DFT results

Compound; Space group; System; Theory; Remark; Result; measured
B₅P₃AsSb; R3m; -; GFN1-xTB (tight binding); -; B0 154 GPa; -
SnTe; Pnma; -; LDA; -; average volume per atom 30.3 Å^3/atom; SnTe (Fm-3m): volume 31.45 Å³/atom (diffraction)
BeO; P4₂/mnm; -; HSE06; -; calculated energy band gap 9.14 eV; BeO (wurtzite, P63mc): band gap 10.6 eV
Er2BiN2; I4/mmm; -; r2SCAN; -; ΔHf -1.01 eV/atom; -
ZrTiW₂N₂; Amm2; -; r2SCAN+SOC; -; D(E) averaged from about 0.2 eV below to about 0.2 eV above EF 0.613 states/eV per atom; -
Hg₃Zn₄Se₇; R3; -; PET-OMat-S (machine-learned potential); -; lowest zone-center optical phonon frequency (negative if imaginary) 30.01 1/cm; -
ordered Ba₂Sb₀.₂₅P₀.₇₅; Amm2; -; r2SCAN; -; mean P–neighbor distance (9 nearest neighbors) 3.520 angstrom; -
SrTa2S5O; Cm; +2% uniaxial strain along [001], other dimensions held; HSE06; -; calculated energy band gap 2.11 eV; -
Cs₂NaInI₄; P2/m; +3% biaxial strain in the (001) plane; PBEsol; -; average volume per atom 46.2 Å^3/atom; -
Ti₂NbAlC₂; P6₃mc; -; PET-OMat-S (machine-learned potential); -; "elastic stiffness coefficient c44 125.5 GPa; Poisson's ratio (Voigt–Reuss–Hill average) 0.206; polycrystalline longitudinal sound velocity 8.061 km/s; aggregate shear-wave velocity VS 4.904 km/s; Debye temperature from elastic constants 684.8 K"; -
Ta5NbC3; Cm; -; PBEsol; -; "D(E) averaged from about 0.4 eV below to about 0.4 eV above EF 0.401 states/eV per atom; Hill-averaged shear modulus GH 148.1 GPa; Hill Young's modulus EH 377.8 GPa; highest zone-center phonon frequency of the computed cell 697.1 1/cm; Nb₂C–Ta₂C mixing energy (P3̄1m endmembers as reference) -1.440 meV/atom; Poisson's ratio (Voigt–Reuss–Hill average) 0.276"; -
ordered W₀.₅Mo₀.₅O₂; Cmmm; -2.25% uniaxial strain along [001], other dimensions held; r2SCAN-L; doubtful; E(ε) − E(0) 9.039 meV/atom; -
CdHg₆Te₇; R3m; -; PBEsol; -; average volume per atom 34.5 Å^3/atom; -
ordered AlAs₀.₅Sb₀.₅; Pmn2₁; at 6 GPa; PBEsol; -; calculated energy band gap 0.60 eV; -
Pt₃Sn; P6₃/mmc; -; revTPSS; -; calculated energy band gap 0.00 eV; -
NbMo₂C₂; R3̄m; -; r2SCAN+SOC; -; ΔHf -0.32 eV/atom; -
ScIn2N3; Immm; -; TM; -; orientationally averaged effective hole mass (harmonic average) 0.445 mₑ; -
HfPt₂Au; P4/mmm; -; GAM; without LO-TO splitting; top zone-centre optical mode 156 1/cm; -
NaBi₂TaO₆; R3; +1.5% biaxial strain in the (10-10) plane; AM05; -; calculated direct gap Eg,dir 3.121 eV; -
Ti5Rh4Al; P4/mmm; -; r2SCAN+SOC; -; average volume per atom 15.0 Å^3/atom; -
LaNiCu₂; R3̄m; on the lattice of SrNiCu2; optB86b-vdW; -; "D(E) averaged from about 0.2 eV below to about 0.2 eV above EF 0.922 states/eV per atom; avg. Fermi velocity vF 2.550 10⁵ m/s"; -
AgAlO₂; P6₃/mmc; +3.38% shear strain between [11-20] and [0001]; DSH; -; calculated energy band gap 3.35 eV; unstrained AgAlO2 (β, cristobalite type): band gap 2.83 eV
HfPt₂Se₅Te; Cm; -; r2SCAN+rVV10; without LO-TO splitting; top zone-centre optical mode 245 1/cm; -
YScIrZn; F4̄3m; -; HSE06; -; "elastic stiffness coefficient c44 33.84 GPa; Poisson's ratio (Voigt–Reuss–Hill average) 0.358; polycrystalline longitudinal sound velocity 4.309 km/s; aggregate shear-wave velocity VS 2.027 km/s; Debye temperature from elastic constants 253.4 K"; -